DFT results

We ran r2SCAN meta-GGA on cubic Laves phase LaMg2 and found that its calculated band gap is 0.00 eV. Experiment gives it a band gap of 0 eV (C15, a metal, no gap).

We ran r2SCAN meta-GGA on the (121) surface of Pr2Ni3Ge5 [Ibam] (no spin) and found that its surface energy γ is 1.20 J/m².

When K4ZnBi2 intermetallic [#20] is calculated with r2SCAN meta-GGA, the enthalpy of formation is -0.49 eV/atom.

When gallium molybdenum oxide (Ga2MoO6) [#136] is calculated with derived from AMSET without the carriers' screening of phonons (r2SCAN's bands fitted to HSE06's, with spin-orbit coupling), and from the phonons' Boltzmann equation (r2SCAN), the peak n-type ZT at 900 K with the lattice thermal conductivity scaled from 300 K is 0.113.

When platinum iridium telluride (PtIrTe3) [#166] is calculated with Eliashberg theory (on r2SCAN's linear response, with PBEsol's spin-orbit correction), the linear specific heat coefficient γ_el (r2SCAN, incl. any SOC correction) is 9.81 mJ/(mol K²), the superconducting transition temperature from anisotropic Eliashberg theory in r2SCAN, including any correction for spin-orbit coupling is 1.7 K, the r2SCAN electron-phonon coupling constant λ including any spin-orbit correction is 0.59, the superconducting critical temperature T_c (isotropic Migdal–Eliashberg, r2SCAN, with any spin–orbit coupling correction) is 1.4 K, the clean-limit London penetration depth (r2SCAN, with any spin-orbit correction) is 64 nm and the r2SCAN superconducting coherence length in the clean limit, including any spin-orbit correction is 308 nm.

We ran HSE06 hybrid DFT on α-PbO2-type SnO2 and found that its calculated band gap is 3.21 eV. When SnO2 (Pbcn) is measured, the band gap is 3.74 eV (film, optical transmission).

We ran r2SCAN meta-GGA on strontium gallium oxide (SrGa2O4) [#11] and found that its calculated band gap is 3.92 eV. Experimentally, SrGa2O4 (phase not stated) has an optical gap of 4.7 eV (optical absorption).

When ordered Mg0.8Cd0.2S [#160] is calculated with r2SCAN meta-GGA, the magnetic moment is 0.00 Bohr magnetons per atom.

When Ag2HgGeTe2Se2 [#5] is calculated with r2SCAN meta-GGA, the average volume per atom is 29.4 Å^3/atom.

We ran r2SCAN meta-GGA on Sc12Co6Sn intermetallic [#204] and found that its average volume per atom is 19.1 Å^3/atom.

We ran phonons alone in r2SCAN, at 300 K on indium zirconium nitride (InZr3N2) [#194] and found that its electronic mean free path ℓ at T = 300 K calculated with r²SCAN is 2.9 nm.

We ran r2SCAN meta-GGA on YMg2In3 intermetallic [#65] and found that its density ρ is 5.66 g/cm³, its energy above the convex hull of competing phases is 15 meV per atom and its electronic density of states at the Fermi level N(E_F) is 0.38 per eV per atom.